Simulation summary

cubic BTO | PET-OMat-S (machine-learned potential) (remark: without LO-TO splitting) | highest phonon wavenumber at q = 0 (without LO–TO splitting) 453 cm^-1; vs experiment: BaTiO3 (P4mm): highest zone-centre phonon 519 cm⁻¹ (polycrystal, Raman)
orthorhombic GaMn2B2 (space group Cmmm, #65) | SevenNet-l3i5 (machine-learned potential) (remark: without LO-TO splitting) | highest phonon wavenumber at q = 0 (without LO–TO splitting) 818 cm^-1